Crystal, Space group, System, Functional, Remark, Result, lab value
RbHgMnF₆, Imma, -, r2SCAN meta-GGA, -, largest on-site spin moment 3.740 μ_B, -
MnBi₂Se₄, -, two-dimensional structure, PBE+U, -, largest on-site spin moment 4.623 μ_B, -
NbZrCrN3, I4mm, "+1% biaxial strain in the (001) plane, other dimensions held", DFT (PBE), "doubtful: differences from other cells or methods may come from unequal k-meshes, smearings or other settings", largest on-site spin moment 2.229 μ_B, -
La₂Mn₂SnO₉, C2/m, -, PBE+U, -, largest on-site spin moment 3.230 μ_B, -
cubic LaFeO₃, -, at 7.5 GPa, DFT (PBE), doubtful, largest on-site spin moment 2.384 μ_B, "LaFeO3 (Pnma) at ambient pressure: ordered moment = 4 μB (for Fe, 290 K, neutron powder diffraction)"
NaFeVF₆, P321, -, PBE+U, -, largest on-site spin moment 3.790 μ_B, -
Ti3VO8, Cmmm, +1.2% biaxial strain in the (001) plane, DFT (PBEsol), -, largest on-site spin moment 0.817 μ_B; strain energy per atom 2.982 meV per atom; mean biaxial stress (tension positive) 4.319 GPa, -
Zr₃Ni₂Si₃, Cmcm, -, DFT (PBE), -, largest on-site spin moment 0.000 μ_B, -
CsCrP₂Te₇, C2, +1% [100] uniaxial strain, DFT (PBE), -, largest on-site spin moment 2.853 μ_B; strain energy per atom 0.348 meV per atom; uniaxial tensile stress (negative in compression) 0.283 GPa, -
FeCoB₂, P2₁/m, "(010) biaxial strain, ε = +2.4%", vdW-DF-C09, -, largest on-site spin moment 0.986 μ_B, -
Ca₂ReCrO₆, Fm3̄m, -, PBE+U, -, largest on-site spin moment 2.710 μ_B, -
Sr₃LaMn₂O₈, Amm2, -, r2SCAN meta-GGA, -, largest on-site spin moment 3.370 μ_B, -